DFT results

In$_4$Cd$_3$ (R$\bar{3}$m, rhombohedral), under an applied pressure of 4.5 GPa | PBEsol | V/N: 22.2 A^3/atom
Ti$_3$MoNi$_4$ (R$\bar{3}$m, rhombohedral) | r²SCAN | density of states within about 0.2 eV of the Fermi energy: 0.822 states/eV per atom
Ti2Cu3 (I4/mmm) | HISS | density of states within about 0.2 eV of the Fermi energy: 0.374 states/eV per atom | spin polarization around the Fermi energy: -10.44 %
ScPd5As (P4/mmm) | SCAN+rVV10 | density of states within about 0.2 eV of the Fermi energy: 0.223 states/eV per atom
LuAgS$_2$ (I4$_1$md, tetragonal), under an applied pressure of 6 GPa | PBEsol+D3(BJ) | theoretical lowest direct bandgap: 2.312 eV
K$_2$AcBiSe$_4$ (P2/m, monoclinic) | PET-MAD-S 1.6 (machine-learned potential) | K$_0$: 32 GPa
MgSnN$_2$O$_8$ (C2/m, monoclinic) | RPA@r2SCAN | ΔE$_f$: -0.71 eV/atom
W$_2$RuCo$_3$ (R$\bar{3}$m, rhombohedral) | r²SCAN (remark: doubtful: the cells may be in different spin or electronic states, so their differences needn't come from the stated change) | density of states within about 0.2 eV of the Fermi energy: 0.843 states/eV per atom
C$_{10}$H$_8$Cl$_2$AuI$_2$N$_2$ (P$\bar{1}$, triclinic) | rVV10 | ΔE$_f$: -0.11 eV/atom
W4Se5S3 (Cm), +1.5% uniaxial strain along [010] | r2SCAN+D3(BJ) | longest S bond length in the first coordination shell: 2.418 Å | average strain perpendicular to the loading direction: -0.282 %
Sr$_2$PtH$_4$ (I4/mmm, tetragonal) | PBEsol | hole effective mass m$_h$* harmonically averaged over directions: 0.533 m0 | shear modulus (VRH average): 26.33 GPa | E$_{VRH}$: 66.67 GPa | single-crystal elastic constant C11: 93.86 GPa | single-crystal elastic constant C12: 23.48 GPa
Cs$_2$SnCl$_5$Br (I4mm, tetragonal), using the Cs$_2$GeCl$_5$Br cell parameters | HSE06 | theoretical band-gap energy: 3.68 eV
Co$_4$PdFe (Cm, monoclinic) | HSE06 | magnetic moment per atom: 1.87 Bohr magnetons per atom
Rb$_2$NaMnH$_6$ (P$\bar{3}$m1, trigonal) | BEEF-vdW (remark: without LO-TO splitting) | highest Γ-point phonon frequency: 1493 cm^-1
Be$_8$CoIrAl$_2$ (P$\bar{4}$m2, tetragonal), under an applied pressure of 3 GPa | r²SCAN (remark: doubtful) | electron effective mass: 0.36 m0
MoP$_2$ (Cmc2$_1$, orthorhombic), under an applied pressure of 3 GPa | r²SCAN | density of states within about 0.2 eV of the Fermi energy: 0.156 states/eV per atom
Ta$_3$VC$_4$ (Pm$\bar{3}$m, cubic) | PBEsol | ΔE$_f$: -0.61 eV/atom
Be$_8$HfTa$_3$ (Fmmm, orthorhombic) | PET-MAD-S 1.6 (machine-learned potential) | shear modulus (VRH average): 121.1 GPa | E$_{VRH}$: 285.5 GPa | Poisson's ratio (Hill): 0.179 | longitudinal wave velocity of the polycrystalline aggregate: 5.716 km/s | polycrystalline transverse sound velocity: 3.576 km/s | Debye temperature (elastic): 518.1 K
TaCo (Pm-3m), -2% biaxial strain in the (001) plane | SOGGA (remark: not the ground state) | orbital moment of the most magnetic element: 0.077 μB | average in-plane normal stress (+ tensile, − compressive): 2.559 GPa
LaAs$_2$O$_4$I (P4/mmm, tetragonal) | r²SCAN | ΔE$_f$: -1.71 eV/atom
Ta3Nb2Rh (P4/mmm), +1.5% biaxial strain in the (001) plane | r²SCAN | lattice strain Δd/d$_0$ of the (001) planes: -1.480 %
C17H15NO4 (P1), at 1.5 GPa | HSE06+D3 | lattice parameter along the a axis: 5.960 Å | cell length b: 7.437 Å | lattice parameter c: 7.699 Å | ρ: 1.543 g/cm³ | mean nearest-neighbor separation: 1.120 Å | distance from oxygen to the closest atom in its first coordination shell: 0.973 Å [experiment: C17H15NO4 (P1): a = 6.472, b = 7.728, c = 7.996 Å (single crystal, 293.15 K, single-crystal X-ray diffraction, on the paper's own axes)]
Hf$_5$Mn$_4$Cu (P4/mmm, tetragonal) | HSEsol | magnetic moment per atom: 0.47 Bohr magnetons per atom
L12 CoPt$_3$ | PBEsol | lattice parameter along the a axis: 3.827 Å | ρ: 19.08 g/cm³ | mean nearest-neighbor separation: 2.706 Å | distance from cobalt to the closest atom in its first coordination shell: 2.706 Å | longest Co bond length in the first coordination shell: 2.706 Å [experiment: a = 3.84 Å (L1_2)]